DFT-PBE predicts that the (10-10) surface of AuCu3Sn4 (P-3m1) (10.8 Å film) (remark: doubtful: it includes the strain energy of another functional's geometry) has a surface energy γ of 0.70 J/m^2.
PET-MAD-S 1.6 (machine-learned potential) predicts that a two-dimensional crystal of Sn$_{2}$GeTe$_{3}$Se$_{3}$ has an enthalpy of formation of -0.12 eV/atom.
CHGNet 0.3.0 (machine-learned potential) predicts that the (110) face of rocksalt SnSe (4.2 Å film) has a surface energy γ of 0.10 J/m^2.
DFT-PBE predicts that tetragonal CrN (I4/mmm) has a length of lattice vector a of 2.931 Å and a unit-cell parameter c of 4.120 Å.
SevenNet-l3i5 (machine-learned potential) gives MgZnHf2O6 (R3) a compression modulus of 139 GPa.
SevenNet-0+D3(BJ) (machine-learned potential) predicts that rhombohedral In$_{2}$SeS (R3m) has a volume of 28.2 Å³/atom.
HSE06@PBE predicts that the (110) surface of stishovite (SiO2) (P42/mnm) (11.9 Å film) has a calculated bandgap of 5.99 eV. As measured, bulk SiO2 (P42/mnm) has an optical gap of 8.75 eV (single crystal, 290 K, optical absorption threshold).
DFT-PBE gives a neutral In-on-Cu antisite (site 2 of 2) in Cu2InGaS4 (I-4) (32-atom cell, from the pure elements) a formation energy of 2.08 eV.
DFT-r2SCAN gives the (11$\bar{2}$0) face of 9R Li (4.6 Å film) a work function Φ of 2.96 eV. In the lab, Li (phase not stated) shows a work function of 2.9 eV (polycrystal, not well substantiated, field emission).
DFT (LDA) gives antimony substituting for germanium in orthorhombic Si$_{4}$C$_{3}$Ge (Amm2) (1 in 4) (remark: doubtful: it includes the strain energy of another functional's geometry) a substitutional energy of 2.07 eV.
DFT (LDA) predicts that a neutral Se vacancy in SnZnSeTe (R3m) (28-atom cell, from the pure elements) (remark: doubtful: it includes the strain energy of another functional's geometry) has a formation energy of 2.29 eV.
DFT-r2SCAN gives the (11-20) surface of CdZn3S2Se2 (P3m1) (6.0 Å film) (remark: doubtful: it includes the strain energy of another functional's geometry) a surface energy γ of 0.39 J/m^2.